DFT results

Q: What does HSE06 give for rhombohedral ordered SrS0.5Se0.5 (space group R3m)?
A: The calculated Eg is 3.31 eV.

Task: estimate the r2SCAN result for monoclinic calcium monoaluminate (space group P2_1/m) (-2.4% uniaxial strain along [100]).
Answer: ε(0) 9.6

Task: estimate the revM06 result for orthorhombic AlGaB2P4 (space group Amm2).
Answer: cell volume per atom 15.6 Å³/atom

Task: estimate the rev-vdW-DF2 result for trigonal titanium tin tantalum selenide TiSnTaSe6 (space group P3m1) (+1% biaxial strain in the (10-10) plane).
Answer: density of states within about 0.2 eV of the Fermi energy 0.368 states/eV per atom

Task: estimate the MS1 result for orthorhombic ordered YIn0.5Al0.5 (space group Amm2) (on the lattice of Y2InSn).
Answer: density of states within about 0.2 eV of the Fermi energy 0.847 states/eV per atom

Q: What does LDA give for BaCa2As2 (space group P-3m1) (on the lattice of BaCa2P2)?
A: The calculated Eg^dir is 1.188 eV.

Experimentally, BP (zinc blende, F-43m) has a highest zone-centre phonon of 794 cm⁻¹ (300 K, Raman scattering).
Q: What does PBEsol give for wurtzite boron monophosphide (remark: without LO-TO splitting)?
A: The highest phonon wavenumber at q = 0 (without LO–TO splitting) is 807 cm^-1.

Task: estimate the PET-OMat-S (machine-learned potential) result for hexagonal sodium copper selenide NaCuSe (space group P6_3/mmc).
Answer: lowest zone-center optical phonon frequency (negative if imaginary) 44.27 cm^-1

Task: estimate the HSE06 result for rhombohedral intermetallic CaPd2Sn (space group R-3m) (+4.5% uniaxial strain along [1-100]).
Answer: calculated Eg 0.00 eV

Q: What does HSE06 give for orthorhombic ordered Mg0.25Cd0.75Se (space group Pmm2)?
A: The calculated Eg is 1.95 eV.

Task: estimate the HISS result for orthorhombic intermetallic CaLaRhNi (space group Amm2).
Answer: calculated Eg 0.00 eV

As measured, HfO2 (tetragonal, P42/nmc) has a density of 10.01 g/cm³ (high-temperature phase).
Q: What does r2SCAN give for tetragonal hafnium(IV) oxide (space group P4_2/nmc)?
A: The lattice parameter a is 3.561 Å, the c lattice constant is 5.173 Å, the D_calc is 10.65 g/cm³, the mean nearest-neighbour (NN) spacing is 2.051 Å, the shortest bond length from Hf to its first coordination sphere is 2.051 Å and the first-shell Hf bond distance (max.) is 2.373 Å.

Q: What does HSE06 give for trigonal iridium silicide Ir3Si2 (space group P-3m1)?
A: The density of states within about 0.2 eV of the Fermi energy is 0.177 states/eV per atom.

Task: estimate the HSE06 result for tetragonal WMoAgLaO8 (space group I-4).
Answer: formation energy -2.24 eV atom⁻¹

Q: What does WC give for monoclinic Cd2Pb2S3Te (space group Cm) (remark: doubtful: it includes the strain energy of another functional's geometry)?
A: The formation energy is -0.45 eV atom⁻¹.

Task: estimate the r2SCAN result for hexagonal europium disilicide (space group P6/mmm) (remark: not the ground state).
Answer: net magnetic moment μ 2.29 μ_B/atom

Q: What does r2SCAN give for hexagonal barium mercury oxide BaHgO2 (space group P6_3/mmc) (remark: doubtful: two programs disagree under PBEsol)?
A: The birefringence Δn (ne − no) is 0.271.

Q: What does optB88-vdW give for SOCl2 (space group P21/m) (at 4 GPa) (remark: doubtful: it relaxed to a cell whose proportions differ from the given one's by over 8%; without LO-TO splitting)?
A: The highest phonon wavenumber at q = 0 (without LO–TO splitting) is 1155 cm^-1.

Q: What does SOGGA give for PbCO2Cl (space group C2/m) (-1% biaxial strain in the (010) plane)?
A: The calculated Eg is 2.84 eV.

Q: What does rVV10 give for monoclinic Sn2HfS5Se (space group Cm) (-4.5% uniaxial strain along [001])?
A: The cell volume per atom is 23.8 Å³/atom.

Task: estimate the PET-OMat-S (machine-learned potential) result for Ag6InSn (space group Fm-3m).
Answer: bulk modulus B 74 GPa

Q: What does SevenNet-0 (machine-learned potential) give for hexagonal niobium zinc gallium carbide Nb4ZnGaC2 (space group P-6m2)?
A: The G_Hill is 49.68 GPa, the E_VRH is 133.9 GPa, the c11 is 204.9 GPa, the c12 is 108.2 GPa, the c13 is 122.0 GPa and the c33 is 202.5 GPa.

Task: estimate the HISS result for trigonal Zr2SSe2Te (space group P3m1) (on the lattice of Sn2SSe2Te).
Answer: calculated Eg^dir 1.051 eV

Q: What does PBEsol give for orthorhombic intermetallic TiNbRh4Al2 (space group Pmm2)?
A: The lowest zone-center optical phonon frequency (negative if imaginary) is 86.59 cm^-1, the electron-phonon coupling constant λ is 0.547 and the electron MFP at room temperature is 2.256 nm.

Q: What does HSE06 give for InAlP2 (space group P-4m2) (at 2 GPa)?
A: The lattice parameter a is 3.985 Å, the c lattice constant is 11.29 Å, the D_calc is 3.774 g/cm³, the mean nearest-neighbour (NN) spacing is 2.423 Å, the shortest bond length from In to its first coordination sphere is 2.506 Å and the first-shell In bond distance (max.) is 2.516 Å.

Task: estimate the r2SCAN result for rhombohedral Zn4CdS3Se2 (space group R3m).
Answer: me* 0.16 m0

Task: estimate the HSE06 result for Ba2Nb2O7 (space group C2/m).
Answer: calculated Eg 5.81 eV

Task: estimate the SevenNet-0 (machine-learned potential) result for monoclinic AlBi2O4F (space group C2/m).
Answer: formation energy -1.90 eV atom⁻¹

Q: What does GW (G0W0@HSE06) give for orthorhombic B4P3N (space group Imm2)?
A: The calculated Eg is 1.11 eV.

Q: What does r2SCAN give for tetragonal ordered CdSe0.125Te0.875 (space group P-42m)?
A: The formation energy is -0.59 eV atom⁻¹.

Q: What does PBEsol give for trigonal intermetallic CuAu2AgIn (space group P3m1)?
A: The density of states within about 0.2 eV of the Fermi energy is 0.304 states/eV per atom.

Task: estimate the PET-OMAD-S (machine-learned potential) result for trigonal Y3SeS2 (space group P-3m1).
Answer: c44 74.80 GPa, VRH Poisson's ratio 0.312, polycrystalline longitudinal elastic wave velocity vl 5.154 km/s, polycrystalline transverse sound velocity 2.692 km/s and elastic-constant Debye temperature TD 324.1 K